DFT results

Compound	Symmetry	Theory	Result	expt.
cubic Cu1 Ge1 Mn1	F4̄3m	DFT (r2SCAN)	mass density 6.50 g/cm³; atomization energy per atom 3.66 eV/atom; electronic DOS g(E_F) 0.198 per eV per atom	-
orthorhombic In1 Mn1 O5 Sr2	Ima2	r2SCAN+U	maximum altermagnetic spin splitting 0.16 eV; avg. altermagnetic splitting ΔE_avg 0.013 eV; energy gain of the most stable altermagnetic configuration over the lowest non-altermagnetic one 3.6 meV per magnetic atom	-
triclinic In4 O12 Sn3	P1̄	DFT (r2SCAN)	magnetic moment 0.00 μ_B/atom	-
tetragonal Ni1 Ti3	I4̄2m	DFT (r2SCAN)	maximum atomic magnetic moment μ_max 0.42 μ_B; magnetization 0.00 T; unsigned degree of spin polarisation at E_F 0.0 %; energy advantage of parallel spin alignment over the best alternative arrangement -6 meV per magnetic atom	-
orthorhombic Dy1 La2 Li1 S5	Cmc2₁	DFT-PBE	volume per atom 22.5 Å3/atom	-
monoclinic lithium fluoroborate	Cc	the Bethe-Salpeter equation (on r2SCAN's bands)	E_b^BSE (lowest singlet exciton) 2.544 eV; energy of the first bright exciton relative to the lowest singlet exciton 840 meV; total oscillator strength of the first bright excitonic transition 1.86 per nm³; oscillator strength of the first bright exciton along its strongest polarization direction 5.6 per nm³; singlet–triplet exchange splitting of the lowest exciton 150.0 meV	-
AcNbO4	I41/a	hybrid DFT (HSE06)	volume per atom 15.2 Å3/atom	-
ZrNH	F-43m	DFT (r2SCAN)	volume per atom 10.5 Å3/atom	-
tetragonal Fe1 O6 Ru1 Sr2	P4/mmm	DFT (r2SCAN)	mass density 5.88 g/cm³; energy relative to competing phases 21 meV/atom; atomization energy per atom 5.36 eV/atom	-
tetragonal B2 K1 Si1	I4/mmm	DFT (r2SCAN)	magnetic moment 0.00 μ_B/atom	-
tetragonal Bi1 Nb2	I4/mmm	DFT-PBE	volume per atom 20.6 Å3/atom	-
monoclinic Cr3 Fe1 Li3 O8	C2/m	r2SCAN+U	calculated band gap E_g 0.07 eV	-
monoclinic Lu1 Nb1 O6 Sr2	P2₁/c	G0W0@r2SCAN	minimum direct gap from r²SCAN-based G₀W₀ 5.40 eV; G₀W₀/r²SCAN gap difference E_g(direct) − E_g(fundamental) 0.09 eV	-
FeNiAs2	Pmma	DFT (r2SCAN)	B_0 114 GPa	-
orthorhombic rubidium monoxide	Pnma	r2SCAN+rVV10	volume per atom 23.0 Å3/atom	Rb2O (Fm-3m): volume = 25.52 Å³/atom (diffraction)
AgMg2InTe4	I-4	HSEsol	heat of formation -0.69 eV/atom	-